DFT results

Compound; Symmetry; Case; Method; Remark; Result; experimental value
tetragonal AlCuV; P4/nmm, no. 129; -; r2SCAN; -; near-Fermi-level density of states (DOS, window half-width ≈ 0.4 eV) 0.529 states/eV per atom; -
orthorhombic ZrMnCu2Te4; Fmm2, no. 42; -; PBEsol; -; net magnetization 0.00 μB per atom; -
tetragonal Pt8Co; I4/mmm, no. 139; biaxial ε∥ = -0.75%, (001) plane; HSE03; -; "near-Fermi-level density of states (DOS, window half-width ≈ 0.2 eV) 0.697 states/eV per atom; spin polarisation of the electronic states near the Fermi level 2.54 %; largest single-site spin moment (m_max) 2.523 μB; strain-induced change in total energy 1.306 meV atom⁻¹; direction-averaged in-plane stress σip (positive for tension) -1.933 GPa"; -
monoclinic HgZn3Mg2O6; C2, no. 5; -; r2SCAN+D3(BJ)-ATM; -; E_f -1.76 eV atom⁻¹; -
tetragonal AlMn2Ge; I4mm, no. 107; +2% strain along [110], no Poisson relaxation; optPBE-vdW; doubtful: the average over energy may be far from the value at the Fermi level itself, and can even change the other way; near-Fermi-level density of states (DOS, window half-width ≈ 0.2 eV) 0.721 states/eV per atom; -
tetragonal Zr2HfSiO8; I-42m, no. 121; external pressure of 20 GPa; PBEsol; -; static dielectric constant ε0 20.0; -
orthorhombic SnSr2S3Se; Ama2, no. 40; -; HSE06; -; mean atomic volume 28.5 Å³/atom; -
monoclinic Ga4NP2As; Pm, no. 6; -; PET-MAD-S 1.6 (machine-learned potential); -; mean atomic volume 18.3 Å³/atom; -
monoclinic In2CuPdAu2; C2, no. 5; -; HSE06; -; calculated band gap 0.00 eV; -
cubic platinum; Im-3m, no. 229; -; PBEsol; -; mean atomic volume 15.2 Å³/atom; Pt (Fm-3m): volume = 15.08 Å³/atom (diffraction)
tetragonal GaCd2LiS4; I-42m, no. 121; biaxial ε∥ = -3%, (001) plane; HSE06; -; "lattice parameter along the a axis 5.580 Å; cell length c 11.44 Å; volumetric mass density 4.005 g/cm^3; ⟨dNN⟩ 2.363 Å; longest S bond length in the first coordination shell 2.524 Å; εzz (z normal to the (001) plane) 3.805 %"; -
Ta3W2Mo; P2/m; -; HISS; -; calculated band gap 0.00 eV; -
MgSn5; P-62m; -; SevenNet-0 (machine-learned potential); without LO-TO splitting; highest Γ-point phonon frequency 111 cm-1; -
KNbS2; P-6m2; -; r2SCAN; without LO-TO splitting; highest Γ-point phonon frequency 404 cm-1; -
cubic TaBiSr2O6; Fm-3m, no. 225; -; PBEsol+SOC; -; average electron effective mass 0.47 m_e; -
hexagonal CdB2; P6/mmm, no. 191; -; PBEsol; -; mean atomic volume 10.8 Å³/atom; -
hexagonal lead telluride; P63/mmc, no. 194; uniaxially strained by +0.8% along [11-20]; r2SCAN; -; "strain-induced change in total energy 0.266 meV atom⁻¹; uniaxial tensile stress (negative in compression) 0.302 GPa"; -
HP-clinoenstatite magnesium metasilicate; -; biaxial ε∥ = -0.75%, (001) plane; PBEsol; -; lowest optical-branch frequency at the BZ center (negative for an imaginary mode) 160.5 cm-1; -
trigonal Cd3Pt2; P-3m1, no. 164; -; HSE03; -; near-Fermi-level density of states (DOS, window half-width ≈ 0.2 eV) 0.318 states/eV per atom; -
Mg3S2Se; R3m; -; r2SCAN; -; "lowest optical-branch frequency at the BZ center (negative for an imaginary mode) 62.14 cm-1; one-third of the trace of the high-frequency dielectric tensor 3.929; directionally averaged long-wavelength refractive index 1.982; extraordinary minus ordinary refractive index 0.011"; -
orthorhombic BiBa4AsO8; Cmmm, no. 65; uniaxially strained by +1.5% along [100]; r2SCAN+D3(BJ)+SOC; -; "strain-induced change in total energy 1.516 meV atom⁻¹; uniaxial tensile stress (negative in compression) 1.944 GPa"; -
rhombohedral RhLu2MgO6; R-3, no. 148; -; PBEsol; -; net magnetization 0.07 μB per atom; -
orthorhombic cesium tantalate; Cmmm, no. 65; -; PBEsol; without LO-TO splitting; highest Γ-point phonon frequency 691 cm-1; -
orthorhombic CuRbS; Cmcm, no. 63; -; PBEsol; -; mean atomic volume 32.9 Å³/atom; -
cubic HfZnF6; Fm-3m, no. 225; -; PET-MAD-S 1.6 (machine-learned potential); -; "VRH shear modulus G 32.23 GPa; isotropic Young's modulus in the Voigt–Reuss–Hill (VRH) scheme 86.02 GPa; elastic stiffness constant C11 187.3 GPa; elastic stiffness constant C12 36.39 GPa; elastic stiffness constant C44 16.70 GPa; Hill-averaged Poisson ratio 0.335"; -
NbMn4Cd; F-43m; -; r2SCAN; -; net magnetization 2.16 μB per atom; -
rhombohedral AlV3Nb2; R-3m, no. 166; -; PBEsol; -; "resistivity–mean free path product in the basal plane 9.439 10⁻¹⁶ Ω m²; ρ0λ along c 10.55 10⁻¹⁶ Ω m²; Hill-averaged Poisson ratio 0.328; polycrystalline P-wave velocity 6.383 km/s; vt (polycrystal) 3.228 km/s; elastic-constant Debye temperature TD 438.1 K"; -
orthorhombic ZnCu2Sr2; Immm, no. 71; -; PET-OMAD-S (machine-learned potential); -; E_f -0.07 eV atom⁻¹; -
La2S3; R-3; on the lattice of Lu2S3; WC; -; calculated band gap 1.76 eV; unstrained La2S3 (phase not stated): band gap = 2.8 eV
monoclinic Pd2Cl5F3; Cm, no. 8; biaxial ε∥ = -1.2%, (001) plane; PBEsol; without LO-TO splitting; highest Γ-point phonon frequency 609 cm-1; -
cubic calcium gallate; Fd-3m, no. 227; -; HSE06+BSE; -; index of refraction n at a wavelength of 589 nm accounting for electron-hole attraction 1.954; CaGa2O4 (phase not stated): refractive index = 1.778 (at 589 nm, greatest principal value)
orthorhombic GeSn3Te3Se; Amm2, no. 38; -; HSE06; doubtful: the gap is so narrow that the bands may be inverted; average electron effective mass 0.11 m_e; -